First-principles data

Q: What does r2SCAN give for Sc4Pd3Al [P4/mmm]?
A: The volume is 18 Å³/atom.

Task: estimate the r2SCAN result for Ac2ZnRhO6 [P2_1/c].
Answer: volume 13 Å³/atom

Task: estimate the r2SCAN+rVV10 result for CuIn2Se3S [P1].
Answer: volume 25 Å³/atom

Task: estimate the r2SCAN result for V3Mo2Cr2 [C2/m].
Answer: volume 14 Å³/atom

Q: What does r2SCAN give for Hf2Pt2In [P4/mbm]?
A: The volume is 19 Å³/atom.

Q: What does r2SCAN give for HfTiN [Pmn21]?
A: The volume is 14 Å³/atom.

Task: estimate the r2SCAN result for Ti8Mo2Mn [C2/m].
Answer: volume 17 Å³/atom

Q: What does r2SCAN give for Sc2Ir5P2 [P4/mmm]?
A: The volume is 15 Å³/atom.

Q: What does r2SCAN give for La3PdAg2In3 [P-62m]?
A: The volume is 25 Å³/atom.

Task: estimate the r2SCAN result for Y5Al2As [I4/mcm].
Answer: volume 26 Å³/atom

Task: estimate the r2SCAN result for TlAg2AuF8 [P-1].
Answer: volume 15 Å³/atom

Task: estimate the r2SCAN result for Ba4Cu [I4/m].
Answer: volume 49 Å³/atom

Task: estimate the r2SCAN+rVV10 result for cubic antiperovskite Ba3BiN.
Answer: volume 33 Å³/atom

Task: estimate the r2SCAN result for CrNi9Ge2 [P4/mmm].
Answer: volume 11 Å³/atom

Task: estimate the r2SCAN result for Rb3AuSn4 [Pmmn].
Answer: volume 40 Å³/atom

Q: What does r2SCAN+rVV10 give for ReSe2Cl12 [Fdd2]?
A: The volume is 25 Å³/atom.
Experiment gives it a volume of 26.17 Å³/atom (diffraction).

Q: What does r2SCAN+U give for Co3OF5 [P-1]?
A: The volume is 11 Å³/atom.

Q: What does r2SCAN give for Sc3HfP4 [Cmmm]?
A: The volume is 18 Å³/atom.

Task: estimate the r2SCAN+rVV10 result for C17H18O5 [C2].
Answer: volume 9 Å³/atom

Q: What does r2SCAN+U give for K3Na3PuI8 [R-3m]?
A: The volume is 41 Å³/atom.

Q: What does r2SCAN give for YMg2Pt [Cmcm]?
A: The volume is 22 Å³/atom.

Task: estimate the r2SCAN result for CaBeNbN3 [P2_1/m].
Answer: volume 12 Å³/atom

Task: estimate the r2SCAN+rVV10 result for C28H26N2Te2 [P-1].
Answer: volume 10 Å³/atom

Task: estimate the r2SCAN+rVV10 result for ordered K2AuSb0.5P0.5 [Amm2].
Answer: volume 30 Å³/atom